Simulation summary

Mn₂Ti₂Sb₂O₁₁ (space group C2/m, No. 12)
functional: PBE+U
unit cell dimension a: 14.71 Å
length of lattice vector b: 3.740 Å
lattice parameter c: 10.28 Å
lattice parameter β (conventional cell): 133.5 °

MgZnO₂ (space group R3m, No. 160)
functional: PBEsol
directional harmonic mean hole mass ⟨1/mh*⟩⁻¹: 0.780 m0

LiNaCl₂ (space group R3̄m, No. 166), at 9 GPa
functional: HSE06+SOC
calculated min. direct gap: 7.965 eV

Ga4P2AsSb (space group P-42m)
functional: PBEsol
softest optical mode frequency at q = 0 (negative if unstable): 69.93 cm-1

Ni₄As₃Bi (space group Pmm2, No. 25)
functional: MACE-MPA-0 (machine-learned potential)
formation energy: -0.2 eV/atom

MgCr2O4 (space group Fd-3m)
functional: PBEsol
remark: not the ground state
directional harmonic mean hole mass ⟨1/mh*⟩⁻¹: 3.069 m0
largest on-site spin moment: 2.835 Bohr magnetons
experiment: ordered moment 2.63 μB (for Cr, 4.2 K)

hcp copper, at 6 GPa
functional: PET-OMAD-S (machine-learned potential)
volume per atom: 11 Å^3/atom
experiment: Cu (Fm-3m) at ambient pressure: volume 11.83 Å³/atom (diffraction)

TaNbRu₂ (space group P4mm, No. 99), +3% biaxial strain in the (110) plane
functional: r2SCAN
unit cell dimension a: 3.049 Å
lattice parameter c: 28.11 Å
mass density: 12.12 g/cm^3
average nearest-neighbor distance ⟨dNN⟩: 2.665 Å
shortest Ru–neighbor distance in the first coordination shell: 2.598 Å
longest Ru bond length in the first coordination shell: 3.411 Å

Mg₃ZnSi₂O₈ (space group R3̄m, No. 166)
functional: rigid-ion Morse (force field)
volume per atom: 10 Å^3/atom

wurtzite cadmium selenide (space group P6₃mc, No. 186), -2.4% biaxial strain in the (0001) plane
functional: r2SCAN
volume per atom: 28 Å^3/atom
experiment: unstrained CdSe (P63mc): volume 28.05 Å³/atom (diffraction)

Ag4SrP2 (space group R-3m)
functional: PBEsol
DOS within ~0.2 eV of EF: 0.120 states/eV per atom

BaSrZrTiO6 (space group P42/m)
functional: PBE
calculated min. direct gap: 2.473 eV